Computed values

orthorhombic SnPbGeSi (Pmm2), superlattice, 1/1 stacking | DFT-PBEsol | theoretical band gap: 0.00 eV
orthorhombic ordered PdSi0.5Ge0.5 (Pmc21), superlattice, 1/1 stacking | DFT-PBE | mean distance from Si to its 8 nearest neighbours: 2.646 Å
BiSbSeTe2, sheet, two layers, parallel, Te over Se | hybrid DFT (HSE06) (remark: doubtful) | ionization energy: 5.02 eV
trigonal MoVS2Te2 (P3m1) | LAK | density of states within about 0.4 eV of the Fermi level: 0.214 states/eV per atom | spin polarisation near the Fermi level: -30.11 % | largest spin moment on one atom: 0.981 μB
tin disulfide (SnS2), isolated sheet | PBE+D3(BJ) | lattice constant a: 3.663 Å | mean distance to the nearest neighbour: 2.585 Å | height between the outermost atoms: 2.973 Å
orthorhombic TaTiRu2Rh2Co2 (Pmmm), superlattice, 1/1 stacking | DFT-PBEsol | volume: 13.1 Å³/atom
monoclinic Si3GeSn2 (Cm) | LAK (remark: doubtful: it includes the strain energy of another functional's geometry) | energy of formation: 0.17 eV/atom
CdZnSeTe (P3m1) | DFT-PBEsol | mean electron mass: 0.08 m_e
CuAu-ordered GaP0.5As0.5 (P-4m2) | DFT (LDA) | volume: 21.2 Å³/atom
monoclinic HfZrTaNbSe8 (P2/m), superlattice, 1/1 stacking | DFT (LDA) | density of states within about 0.4 eV of the Fermi level: 0.443 states/eV per atom
tantalum disulfide (TaS2), isolated sheet, bilayer, parallel stacking, S above a hollow site | PBE+rVV10L | density of states within about 0.2 eV of the Fermi level: 0.732 states/eV per atom
cubic TaMo (Pm-3m), superlattice, 1/1 stacking | PET-OMAD-S (machine-learned potential) | volume: 16.3 Å³/atom
orthorhombic YTaSiGe (Pmc21), superlattice, 1/1 stacking | DFT (r2SCAN) | volume: 18.3 Å³/atom
monoclinic Mo2SSe2Te (Pm) | r²SCAN+D3(BJ) | mean distance from Mo to its 6 nearest neighbours: 2.545 Å
tetragonal ordered Si0.5Ge0.5C3 (P-4m2), superlattice, 1/1 stacking | PET-MAD-S 1.6 (machine-learned potential) | bulk modulus: 284 GPa
cubic NaLiZn3Te4 (F-43m), superlattice, 2/2 stacking | PBEsol+D3(BJ) (remark: doubtful: it includes the strain energy of another functional's geometry) | energy of formation: -0.43 eV/atom
Al2SeS, sheet, two layers, parallel, Se over a hollow | r²SCAN+D4 | ionization energy: 6.06 eV
trigonal MoWSe3Te (P3m1), superlattice, 1/1 stacking | SCAN | theoretical band gap: 0.78 eV
ScSbSeTe2, isolated sheet | DFT (LDA) | theoretical smallest direct gap: 1.120 eV
orthorhombic MnPtTeSe (Pma2), superlattice, 2/2 stacking | PET-OMat-S (machine-learned potential) | energy of formation: -0.16 eV/atom
monoclinic HfTiSiGe (Pm) | PET-OMAD-S (machine-learned potential) | energy of formation: -0.79 eV/atom
trigonal Ta2SnPbS4 (P-3m1), superlattice, 1/1 stacking | DFT-PBEsol | volume: 20.8 Å³/atom
cubic technetium (Tc) (Fm-3m) | DFT-PBE | volume: 14.5 Å³/atom; vs expt.: Tc (P63/mmc): volume = 14.30 Å³/atom (diffraction)
TiSeTe, isolated sheet | DFT (LDA) (remark: doubtful: it includes the strain energy of another functional's geometry) | energy of formation: -0.87 eV/atom
rhombohedral InGaSbBi (R3m), superlattice, 1/1 stacking | DFT (r2SCAN) | theoretical band gap: 0.00 eV
hexagonal HfZrCN (P-6m2), superlattice, 4/4 stacking | DFT-PBE | volume: 12.4 Å³/atom
trigonal TiMoSiGe (P3m1), superlattice, 3/3 stacking | PET-OMAD-S (machine-learned potential) | energy of formation: -0.37 eV/atom
Mn6ZnHgCN (P4mm), 1 + 1 superlattice | SCAN | density of states within about 0.4 eV of the Fermi level: 0.443 states/eV per atom | spin polarisation near the Fermi level: -27.93 % | largest spin moment on one atom: 3.490 μB
KLiTe (P4/nmm) | MACE-MPA-0+D3(BJ) (machine-learned potential) | volume: 27.9 Å³/atom; vs expt.: volume = 30.12 Å³/atom (diffraction)
trigonal CdHgZn2S2Se2 (P3m1), superlattice, 3/3 stacking | DFT (LDA) | mean electron mass: 0.06 m_e
trigonal In3GaSe2S2 (P3m1) | r²SCAN+D3(BJ) | volume: 26.7 Å³/atom
hexagonal Ti4Ta2AlCrC4 (P-6m2), superlattice, 1/1 stacking | DFT-PBEsol | density of states within about 0.4 eV of the Fermi level: 0.449 states/eV per atom | spin polarisation near the Fermi level: 4.37 % | largest spin moment on one atom: 2.400 μB